Simulation summary

r2SCAN meta-GGA gives ordered Al$_{0.75}$Ga$_{0.25}$PS$_{3}$Se (space group No. 1) a cell parameter a of 8.027 angstrom, a b-axis length of 8.849 angstrom, a cell parameter along the c axis of 9.925 angstrom, a crystallographic density D$_{x}$ of 2.841 g/cm³ and a mean nearest-neighbour (NN) spacing of 2.115 angstrom. HSE06+D3(BJ) predicts that C10F8 (space group P21/c) (remark: doubtful) has a reciprocal of the direction-averaged inverse hole effective mass of 8.813 mₑ. r2SCAN meta-GGA predicts that KZnCoH6 (space group P312) has an enthalpy of formation of -0.16 eV/atom. GFN1-xTB (tight binding) predicts that ordered AgCl$_{0.5}$I$_{0.25}$Br$_{0.25}$ (space group No. 82) has a CBM effective mass of 0.69 mₑ. EAM (force field) predicts that Co$_{3}$Pd (space group No. 44) has an isotropic shear modulus μ (Hill approximation) of 56.33 GPa, a VRH Young's modulus of 152.9 GPa, a Hill-averaged Poisson ratio of 0.357, an aggregate compressional wave velocity V$_{P}$ of 5.120 km/s, a transverse elastic wave velocity in the polycrystal of 2.416 km/s and a Debye characteristic temperature from elastic data of 351.8 K. BEEF-vdW predicts that Ru6Pt6CuNi3 (space group Fmm2) (on the lattice of Ru6Co6CuNi3) has an electronic density of states near the Fermi level (within about 0.4 eV) of 1.138 states/eV per atom. HSE06 hybrid DFT gives Ag2CdSnTe4 (space group I-42m) a threshold energy for strong absorption (10 per micrometer) of 1.468 eV, a reflectance R at λ = 589 nm of 27.78 %, a 589 nm refractive index of 2.870, an absorption index k at 589 nm of 0.958, a 193 nm refractive index of 1.635 and an absorption index k at 193 nm of 2.019. SevenNet-l3i5 (machine-learned potential) gives Ir$_{7}$NiGe$_{4}$ (space group No. 12) an isotropic shear modulus μ (Hill approximation) of 55.64 GPa, a VRH Young's modulus of 155.0 GPa, a Hill-averaged Poisson ratio of 0.393, an aggregate compressional wave velocity V$_{P}$ of 4.423 km/s, a transverse elastic wave velocity in the polycrystal of 1.855 km/s and a Debye characteristic temperature from elastic data of 256.1 K. HSE06+D3 predicts that SiNH6F (space group R3m) has a theoretical bandgap energy of 6.64 eV. r2SCAN meta-GGA predicts that Cu3PSe4 (space group Pmn21) (-1% biaxial strain in the (001) plane) has an atomic volume of 20.1 Å³ per atom. Experimentally, unstrained Cu3PSe4 (Pmn21) has a volume of 20.39 Å³/atom (diffraction). r2SCAN meta-GGA gives calcium ferrite-type CaAl2O4 (space group Pnma) (at 16 GPa) a reciprocal of the direction-averaged inverse hole effective mass of 1.364 mₑ. LAK predicts that Si$_{3}$Ge$_{2}$Sn (space group No. 119) has a reciprocal of the direction-averaged inverse hole effective mass of 0.163 mₑ. r2SCAN+D3(BJ) gives C$_{12}$H$_{14}$Cl$_{4}$N$_{4}$O$_{2}$Pt (space group No. 2) (under 4.5 GPa pressure) (remark: doubtful) a reciprocal of the direction-averaged inverse hole effective mass of 4.416 mₑ. r2SCAN meta-GGA predicts that Ti$_{4}$PdCu (space group No. 97) has an atomic volume of 16.0 Å³ per atom. SevenNet-l3i5+D3(BJ) (machine-learned potential) gives C18Br6 (space group Fdd2) (at 1.5 GPa) a lowest zone-center optical phonon frequency (negative if imaginary) of 16.69 cm^-1. DFT (PBEsol) predicts that NbNiSi$_{3}$ (space group No. 65) (under uniaxial strain of +0.8% in the [001] direction) has an atomic volume of 14.2 Å³ per atom.